Calculated properties

We ran BKS (force field) on stishovite (silicon dioxide) (+2.4% shear strain between [001] and [100]) and found that its E_strain is 3.774 meV per atom and its shear stress τ is 6.598 GPa.
When a free-standing 2D crystal of platinum diselenide (+2.4% biaxial strain in its plane) is calculated with revPBE, the calculated bandgap is 1.24 eV.
When ordered In₀.₂₅Al₀.₇₅N (P3m1) is calculated with SevenNet-l3i5 (machine-learned potential), the V/N is 11.9 Å3/atom.
We ran rev-vdW-DF2 on ZnPbSSe (P6₃mc) and found that its electron effective mass is 0.29 m₀.
When a free-standing 2D crystal of InAuTe₂ is calculated with PET-OMAD-S (machine-learned potential), the lowest zone-centre optic mode frequency (negative when imaginary) is 18.04 1/cm.
We ran GGA-PBEsol on 3C-silicon carbide (F4̄3m) (remark: doubtful: it includes the strain energy of another functional's geometry) and found that its energy relative to the P3m1 phase is 0.99 meV per atom.
We ran GGA-PBEsol on NiCrAs (P6̄2m) and found that its cell length a is 6.090 Å, its length of lattice vector c is 3.587 Å, its volumetric mass density is 8.026 g/cm³, its ⟨dNN⟩ is 2.375 Å, its minimum distance from Ni to its nearest neighbors is 2.313 Å and its maximum first-shell Ni–neighbour separation r_max is 2.815 Å. Experiment gives it a = 6.113, c = 3.659 Å (298 K, powder X-ray diffraction).
When β-Ge3N4 (P63/m) (-3.6% biaxial strain in the (0001) plane) is calculated with WC, the calculated smallest direct gap is 2.430 eV.
We ran GGA-PBEsol on In₄GaP₄As (R3m) and found that its lowest zone-centre optic mode frequency (negative when imaginary) is 35.01 1/cm.
We ran PET-OMAD-S (machine-learned potential) on indium bismuthide (Pmmn) (-1% biaxial strain in the (001) plane) (remark: without LO-TO splitting) and found that its highest optical phonon frequency at Γ is 127 1/cm.
When Li3VTe3S (R3m) is calculated with GGA-PBEsol, the B0 is 10 GPa.
We ran GGA-PBE on Ge7C (P3m1) and found that its lowest zone-centre optic mode frequency (negative when imaginary) is 51.03 1/cm.
We ran vdW-DF-cx on HfTaGe2Si2 (C2) and found that its V/N is 16.1 Å3/atom.
When YGe (Cmcm) (on the lattice of ScGe) is calculated with GGA-PBEsol, the density of electronic states g(E) within roughly 0.2 eV on either side of the Fermi level is 0.486 states/eV per atom.
We ran MACE-MPA-0 (machine-learned potential) on MgZnSe2 (Pmc21) and found that its B0 is 49 GPa.
We ran PET-OMat-S (machine-learned potential) on aluminum nitride (-1.6% uniaxial strain along [0001]) and found that its lowest zone-centre optic mode frequency (negative when imaginary) is 237.1 1/cm.
When α-gallium orthophosphate (+1.5% shear strain between [1-100] and [0001]) is calculated with r2SCANh, the calculated smallest direct gap is 6.162 eV. Experiment gives unstrained GaPO4 (P3121) a band gap of 7.1 eV.
We ran PBE0 on zinc-blende CuCl (F-43m) (started as zinc blende) and found that its calculated smallest direct gap is 2.456 eV. As measured, it has a band gap of 3.31 eV.
When NaBaZrBiO6 (P4/nmm) (-1% uniaxial strain along [110]) is calculated with MACE-MPA-0 (machine-learned potential), the V/N is 15.1 Å3/atom.
When ordered In₀.₅Ga₀.₅As (P3m1) is calculated with r2SCAN meta-GGA, the E_f is -0.38 eV per atom.
We ran GGA-PBEsol on strontium aluminum tantalate (P4/mmm) (-2% biaxial strain in the (001) plane) (remark: doubtful) and found that its hole conductivity effective mass (directional harmonic mean) is 1.186 m₀.
When ordered PdSi₀.₂₅Ge₀.₇₅ (Pm) is calculated with DFT-LDA, the density of electronic states g(E) within roughly 0.2 eV on either side of the Fermi level is 0.240 states/eV per atom.
When Mn2FeNi3 (Cmmm) is calculated with DFT-LDA, the cell length a is 3.338 Å, the lattice constant b is 10.13 Å, the length of lattice vector c is 3.583 Å, the volumetric mass density is 9.374 g/cm³ and the ⟨dNN⟩ is 2.342 Å.
When NbMoN₂ (P4/mmm) is calculated with MACE-MPA-0 (machine-learned potential) (remark: without LO-TO splitting), the highest optical phonon frequency at Γ is 349 1/cm.
We ran GGA-PBE on ordered Sn₀.₂₅Si₀.₇₅C (P4̄3m) and found that its hole conductivity effective mass (directional harmonic mean) is 0.610 m₀.
We ran GGA-PBEsol on calcium ruthenium trioxide (Pnma) (+1.6% uniaxial strain along [100]) and found that its magnetization M is 0.23 μB per atom.
We ran GGA-PBEsol on Na2SrGeS4 (I-42m) (+1.5% uniaxial strain along [001]) and found that its E_strain is 0.687 meV per atom and its longitudinal stress in uniaxial tension (+) or compression (−) is 0.732 GPa.
We ran rev-vdW-DF2 on ZrSiCSn (P3m1) and found that its volumetric mass density is 5.773 g/cm³, its ⟨dNN⟩ is 2.335 Å, its cell length a is 3.226 Å, its length of lattice vector c is 23.94 Å and its Zr-site bond distance averaged over the first neighbor shell is 3.108 Å.
We ran GW (G₀W₀@PBEsol) on MgAlSe2I (P2/m) (+5.4% shear strain between [001] and [010]) and found that its calculated bandgap is 2.11 eV.
When Sn₂SrCaO₆ (P4/mmm) is calculated with revTPSS (remark: doubtful: it includes the strain energy of another functional's geometry), the E_f is -2.19 eV per atom.
When iron palladium (Pm3̄m) is calculated with r2SCAN+rVV10 (remark: not the ground state), the magnetization M is 1.78 μB per atom. In experiments on FePd (disordered fcc, Fm-3m), the saturation moment per atom is 1.5 μB (298 K, atomically disordered).
We ran r2SCAN meta-GGA on Pb₂ZrBa₃O₉ (P3̄m1) and found that its B0 is 137 GPa.